[DFT-LDA] monoclinic ZrHfPbCaO₆ (Cm): cell volume per atom = 13.0 Å^3/atom
[r²SCAN] tetragonal Ca₄Cs₄SbPAs₂ (I4mm): crystallographic density Dx = 3.587 g/cm3, average nearest-neighbour interatomic distance = 3.235 angstrom, lattice constant a = 7.398 angstrom, cell parameter along the c axis = 16.82 angstrom, avg. distance from P to its 4 NNs = 2.886 angstrom, avg. distance from Sb to its 4 NNs = 3.160 angstrom
[DFT-LDA] hexagonal ordered Sn₀.₂₅Si₀.₇₅ (P6̄m2): electronic density of states near the Fermi level (within about 0.2 eV) = 0.116 states/eV per atom
[r²SCAN] orthorhombic CuAu₃ (Cmmm): cell volume per atom = 16.2 Å^3/atom [experiment: CuAu3 (Pm-3m): volume 15.76 Å³/atom (diffraction)]
[GGA-PBEsol] BaSrNi4 (Immm): cell volume per atom = 20.0 Å^3/atom
[r2SCAN+rVV10] trigonal MoHfS₃Te (P3m1): min. optical phonon freq. at Γ (imag. as negative) = 23.23 1/cm
[PBEsol+U] rhombohedral BiZn₃Sr₃As₂H₃ (R3), 10 GPa: cell volume per atom = 16.4 Å^3/atom
[HSE] tetragonal AgCuTi₄Zr₂N₂ (I4/mmm): enthalpy of formation = -0.80 eV atom⁻¹
[RS-DDH] α-Bi₂SeO₅: calculated band-gap energy = 4.52 eV
[rVV10] orthorhombic MgLi₂Br₄ (Cmmm): min. optical phonon freq. at Γ (imag. as negative) = 68.70 1/cm
[rVV10] orthorhombic WO₂Cl₂ (Pmc2₁), (100) plane strained biaxially by -3%: energy relative to the unstrained structure = 23.67 meV per atom, ⟨σ∥⟩ (tension positive) = -6.027 GPa
[GGA-PBEsol] tetragonal NiCuMo₂Ti₈ (I4/mmm): enthalpy of formation = -0.10 eV atom⁻¹
[r2SCAN-L] Y4Se3S (Pm-3m): calculated band-gap energy = 0.00 eV
[SCAN] CaCu2O3 (Pmmn): electronic density of states near the Fermi level (within about 0.4 eV) = 0.276 states/eV per atom
[GGA-PBEsol] rhombohedral Al₄SiGe₃O₁₄ (R3̄m): min. optical phonon freq. at Γ (imag. as negative) = -231.4 1/cm, average electronic part of the relative permittivity = 3.982, static refractive index n(0) averaged over directions = 1.996, optical birefringence (extraordinary minus ordinary) = 0.027
[r²SCAN] rhombohedral PbRu₂Cr (R3̄m): magnetization M = 0.00 μ_B/atom
[r²SCAN] AgAlS2 (P63/mmc): enthalpy of formation = -0.88 eV atom⁻¹
[GGA-PBEsol] tetragonal GaAg₃Eu (I4mm): min. optical phonon freq. at Γ (imag. as negative) = 80.64 1/cm
[GGA-PBEsol] tetragonal Zn₂PdRh (P4/mmm) (remark: without LO-TO splitting): highest phonon wavenumber at q = 0 (without LO–TO splitting) = 249 1/cm
[GGA-PBEsol] hexagonal In₂Pt₃Sr (P6/mmm): elastic stiffness coefficient c33 = 270.9 GPa, elastic stiffness coefficient c44 = 53.68 GPa, isotropic Poisson ratio (VRH) = 0.292, speed of sound (longitudinal, polycrystalline) = 4.074 km/s, shear sound speed (polycrystalline) = 2.209 km/s, Debye temperature derived from elastic moduli = 268.3 K
[r2SCAN+rVV10] orthorhombic AuRuO₃ (Pmmm): cell volume per atom = 11.7 Å^3/atom
[MACE-MPA-0 (machine-learned potential)] ZrCuGe (P-62m): G_VRH = 62.87 GPa, isotropic Young's modulus in the Voigt–Reuss–Hill (VRH) scheme = 162.0 GPa, elastic stiffness coefficient c11 = 172.2 GPa, elastic stiffness coefficient c12 = 82.20 GPa, elastic stiffness coefficient c13 = 112.8 GPa, elastic stiffness coefficient c33 = 213.4 GPa
[r2SCAN-L] MgBeZn4Se2Te4 (Cm): me* = 0.16 m0
[r²SCAN] monoclinic BaGe₂O₅ (C2/c): me* = 0.35 m0
[HSE] tetragonal ordered AlP₀.₄As₀.₆ (I4̄m2): calculated band-gap energy = 2.10 eV
[GGA-PBEsol] tetragonal ordered Ga₀.₈Al₀.₂N (I4̄): compression modulus = 191 GPa
[r²SCAN] tetragonal SnLa₂CaN (P4/mmm): lattice constant a = 5.094 angstrom, cell parameter along the c axis = 4.949 angstrom, crystallographic density Dx = 5.826 g/cm3, average nearest-neighbour interatomic distance = 2.719 angstrom, avg. distance from N to its 6 NNs = 2.523 angstrom
[PET-OMat-S (machine-learned potential)] Ga4SnSb2Te (I-42m), at 2 GPa (remark: without LO-TO splitting): highest phonon wavenumber at q = 0 (without LO–TO splitting) = 235 1/cm
[HISS] orthorhombic Rb₂P₂SO₅ (Imm2): calculated band-gap energy = 6.24 eV
[r²SCAN] RaMg2TeS2 (Immm): cell volume per atom = 27.3 Å^3/atom
[GGA-PBEsol] tetragonal ZnSrBaN₂ (I4mm): harmonic mean of the directional hole effective masses = 0.674 m0, G_VRH = 28.81 GPa, isotropic Young's modulus in the Voigt–Reuss–Hill (VRH) scheme = 75.15 GPa, elastic stiffness coefficient c11 = 102.2 GPa, elastic stiffness coefficient c12 = 30.97 GPa
[WC] monoclinic AuRb₄ICl₂ (P2/m) (remark: doubtful): me* = 0.73 m0